Calculated properties

With GGA-PBEsol, we obtain for Sc$_4$As$_3$S in No. 65 (biaxially strained by +2% in the (001) plane) (remark: without LO-TO splitting) a maximum zone-center phonon frequency (no LO-TO splitting) of 276 cm^-1.

With GGA-PBEsol, we obtain for ordered Hf$_{0.75}$Ti$_{0.25}$O$_2$ in No. 12 (remark: without LO-TO splitting) a maximum zone-center phonon frequency (no LO-TO splitting) of 792 cm^-1.

Calculations on rocksalt tin monoselenide with GGA-PBEsol (remark: without LO-TO splitting) yield a maximum zone-center phonon frequency (no LO-TO splitting) of 38 cm^-1.

Calculations on DyPdBi in No. 216 with GGA-PBEsol (remark: not the ground state; without LO-TO splitting) yield a maximum zone-center phonon frequency (no LO-TO splitting) of 136 cm^-1.

With DFT-LDA, we obtain for InGa$_4$P$_3$As$_2$ in No. 119 (remark: without LO-TO splitting) a maximum zone-center phonon frequency (no LO-TO splitting) of 369 cm^-1.

Calculations on BaO (barium oxide) in No. 186 with r²SCAN (remark: without LO-TO splitting) yield a maximum zone-center phonon frequency (no LO-TO splitting) of 374 cm^-1. When BaO (Fm-3m) is measured, the highest zone-centre phonon is 146 cm⁻¹ (infrared TO mode).

With r²SCAN, we obtain for ordered Ga$_{0.4}$Al$_{0.6}$Bi in No. 119 (remark: without LO-TO splitting) a maximum zone-center phonon frequency (no LO-TO splitting) of 312 cm^-1.

With optPBE-vdW, we obtain for SnTe (tin(II) telluride) in No. 166 (remark: without LO-TO splitting) a maximum zone-center phonon frequency (no LO-TO splitting) of 160 cm^-1.

With DFT-LDA, we obtain for NiCu in Pm-3m (on the lattice of PdCu) (remark: without LO-TO splitting) a maximum zone-center phonon frequency (no LO-TO splitting) of 189 cm^-1.

Calculations on Co$_3$In$_2$B$_2$ in No. 65 with GGA-PBEsol (remark: without LO-TO splitting) yield a maximum zone-center phonon frequency (no LO-TO splitting) of 847 cm^-1.

Calculations on NbOCl$_2$Br in No. 12 with rVV10 (remark: without LO-TO splitting) yield a maximum zone-center phonon frequency (no LO-TO splitting) of 386 cm^-1.

Calculations on Ti$_4$Ta$_4$SiGe$_3$ in No. 38 with GGA-PBEsol (remark: without LO-TO splitting) yield a maximum zone-center phonon frequency (no LO-TO splitting) of 370 cm^-1.

Calculations on Zr5Co in P4/mmm (on the lattice of Ti5Co) with GGA-PBEsol (remark: without LO-TO splitting) yield a maximum zone-center phonon frequency (no LO-TO splitting) of 305 cm^-1.

With GFN1-xTB (tight binding), we obtain for Ge$_3$C in No. 164 (remark: without LO-TO splitting) a maximum zone-center phonon frequency (no LO-TO splitting) of 920 cm^-1.

With bond-order (force field), we obtain for WZ gallium arsenide (shear strain of +4.5% between the [0001] and [11-20] directions) (remark: without LO-TO splitting) a maximum zone-center phonon frequency (no LO-TO splitting) of 309 cm^-1. In experiments on GaAs (P63mc), the highest zone-centre phonon is 267 cm⁻¹ (nanostructure, Raman scattering at room temperature).

With MACE-MPA-0 (machine-learned potential), we obtain for TiRh2In in Fm-3m (on the lattice of MgRh2In) (remark: without LO-TO splitting) a maximum zone-center phonon frequency (no LO-TO splitting) of 184 cm^-1.